Calculated properties

r2SCAN meta-GGA predicts that InTi (space group P4/mmm, no. 123) has a largest atomic moment of 1.07 μB, a magnetisation of 0.00 T, a size of the spin polarisation at Fermi level of 0.00 % and a lead of parallel spins over the best other order of -17 meV per magnetic atom. r²SCAN+U predicts that orthorhombic MnLiO₂ has a largest atomic moment of 3.27 μB, a magnetisation of 0.00 T and a lead of parallel spins over the best other order of -93 meV per magnetic atom. In experiments on it, the ordered moment is 3.69 μB (for Mn, at 11 K, by neutron diffraction, on a powder). r²SCAN+U gives VNb₄O₁₂ (space group P1, no. 1) (remark: the magnetic order is undecided) a largest atomic moment of 0.76 μB, a magnetisation of 0.05 T and a lead of parallel spins over the best other order of 0.0 meV per magnetic atom. r²SCAN+rVV10 predicts that Mg₃Sc₂ (space group I4/mmm, no. 139) has a largest atomic moment of 0.26 μB, a magnetisation of 0.00 T, a size of the spin polarisation at Fermi level of 0.00 % and a lead of parallel spins over the best other order of -10 meV per magnetic atom. r2SCAN meta-GGA gives BaSr2O (space group Fd-3m) a largest atomic moment of 0.36 μB, a magnetisation of 0.00 T, a size of the spin polarisation at Fermi level of 0.00 % and a lead of parallel spins over the best other order of -54 meV per magnetic atom. r²SCAN+U predicts that Mg2Mn3O8 (space group R-3m) has a largest atomic moment of 2.64 μB, a magnetisation of 0.79 T and a lead of parallel spins over the best other order of 1 meV per magnetic atom. r2SCAN meta-GGA predicts that Ca3NbO6 (space group Cmc21) has a largest atomic moment of 0.43 μB, a magnetisation of 0.00 T and a lead of parallel spins over the best other order of -12 meV per magnetic atom. r2SCAN meta-GGA predicts that Fe₁₂SiB₅ (space group I422, no. 97) has a largest atomic moment of 2.41 μB, a magnetisation of 1.86 T, a size of the spin polarisation at Fermi level of 58 % and a lead of parallel spins over the best other order of 138 meV per magnetic atom. r²SCAN+U predicts that CrAl₃O₆ (space group R3, no. 146) has a largest atomic moment of 2.42 μB, a magnetisation of 0.00 T and a lead of parallel spins over the best other order of -2 meV per magnetic atom. r²SCAN+U gives orthorhombic FeGdO₃ (remark: the magnetic order is undecided) a largest atomic moment of 6.85 μB, a magnetisation of 0.00 T and a lead of parallel spins over the best other order of -113 meV per magnetic atom. In experiments on FeGdO3 (Pnma), the saturation magnetisation is 0.0094 T (weak ferromagnetism of canted antiferromagnet). r2SCAN meta-GGA predicts that Al₃Fe₄ (space group I4/mmm, no. 139) has a largest atomic moment of 2.69 μB, a magnetisation of 0.00 T, a size of the spin polarisation at Fermi level of 0.00 % and a lead of parallel spins over the best other order of -14 meV per magnetic atom. r2SCAN meta-GGA gives Ho3CrO6 (space group R-3) (remark: 4f moments left out; the magnetic order is undecided) a largest atomic moment of 2.49 μB, a magnetisation of 0.00 T and a lead of parallel spins over the best other order of 0.0 meV per magnetic atom. r2SCAN meta-GGA gives RuVO4 (space group Cmmm) a largest atomic moment of 0.96 μB, a magnetisation of 0.17 T, a size of the spin polarisation at Fermi level of 80 % and a lead of parallel spins over the best other order of -38 meV per magnetic atom. r2SCAN meta-GGA predicts that FeCoAl4 (space group P4/mmm) has a largest atomic moment of 0.96 μB, a magnetisation of 0.00 T, a size of the spin polarisation at Fermi level of 0.00 % and a lead of parallel spins over the best other order of -16 meV per magnetic atom. r2SCAN meta-GGA gives MnCu₂SiS₄ (space group Pmn2₁, no. 31) a largest atomic moment of 4.18 μB, a magnetisation of 0.00 T and a lead of parallel spins over the best other order of -5 meV per magnetic atom. Measurements on it find an ordered moment of 4.1 μB (for Mn, 2 K, neutron powder diffraction). r2SCAN meta-GGA gives Ti₃NiS₆ (space group R-3, no. 148) a largest atomic moment of 0.94 μB, a magnetisation of 0.02 T, a size of the spin polarisation at Fermi level of 57 % and a lead of parallel spins over the best other order of 14 meV per magnetic atom. r²SCAN+U gives HgFe₂As₂O₁₀H₂ (space group P2₁/c, no. 14) a largest atomic moment of 3.99 μB, a magnetisation of 0.00 T and a lead of parallel spins over the best other order of -57 meV per magnetic atom. r2SCAN meta-GGA predicts that Fe5SiB2 (space group I4/mcm) has a largest atomic moment of 2.57 μB, a magnetisation of 1.66 T, a size of the spin polarisation at Fermi level of 38 % and a lead of parallel spins over the best other order of 32 meV per magnetic atom. Experiment gives it a saturation moment per atom of 1.133 μB (tetragonal Cr5B3 type, ceramic, 5 K, SQUID magnetometry). r2SCAN meta-GGA gives Tb2MnC4 (space group Ibam) (remark: 4f moments left out) a largest atomic moment of 2.53 μB, a magnetisation of 0.00 T, a size of the spin polarisation at Fermi level of 0.00 % and a lead of parallel spins over the best other order of -125 meV per magnetic atom. HSE06+D3 gives delta-V₂LiO₅ a largest atomic moment of 0.66 μB and a magnetisation of 0.12 T. r2SCAN meta-GGA gives LaCoSiN (space group P4/nmm) a largest atomic moment of 0.53 μB, a magnetisation of 0.02 T, a size of the spin polarisation at Fermi level of 49 % and a lead of parallel spins over the best other order of 44 meV per magnetic atom. r²SCAN+rVV10 gives MnSrS₂ (space group Pnma, no. 62) a largest atomic moment of 4.03 μB, a magnetisation of 0.00 T and a lead of parallel spins over the best other order of -146 meV per magnetic atom. r²SCAN+U predicts that Mn₅OF₁₁ (space group P1, no. 1) (remark: the magnetic order is undecided) has a largest atomic moment of 4.07 μB, a magnetisation of 1.13 T and a lead of parallel spins over the best other order of 1 meV per magnetic atom. r2SCAN meta-GGA predicts that Y12Ni6Zn (space group Im-3) (remark: the magnetic order is undecided) has a largest atomic moment of 0.06 μB, a magnetisation of 0.05 T and a size of the spin polarisation at Fermi level of 3 %.